Computed values

AuGaAl2Sb4 (Cm, No. 8) | GGA-PBE | volume per atom 30.2 A^3/atom
CdGe2SiTe5 (P3m1), -1.6% biaxial strain in the (0001) plane | rev-vdW-DF2 | volume per atom 27.0 A^3/atom
ordered Ga1.5In0.5O3 (Cm, No. 8), at 7.5 GPa | GGA-PBE | volume per atom 11.3 A^3/atom
ScAlO3 (R3c, No. 161), +2% biaxial strain in the (0001) plane | GGA-PBE | volume per atom 10.3 A^3/atom; vs measured: unstrained ScAlO3 (Pnma): volume 9.30 Å³/atom (diffraction)
Cs4GaVAs4 (I222, No. 23), -1.2% biaxial strain in the (010) plane | PET-OMat-S (machine-learned potential) | volume per atom 37.0 A^3/atom
ordered GeS0.25Se0.75 (Pm, No. 6), +3.6% uniaxial strain along [100] | LDA | volume per atom 21.1 A^3/atom
TaWC2 (P4/mmm, No. 123), +2.4% biaxial strain in the (100) plane | CHGNet 0.3.0 (machine-learned potential) | volume per atom 11.0 A^3/atom
ZnTe (F-43m, No. 216) | MACE-MPA-0 (machine-learned potential) | volume per atom 29.9 A^3/atom; vs measured: volume 28.22 Å³/atom (diffraction)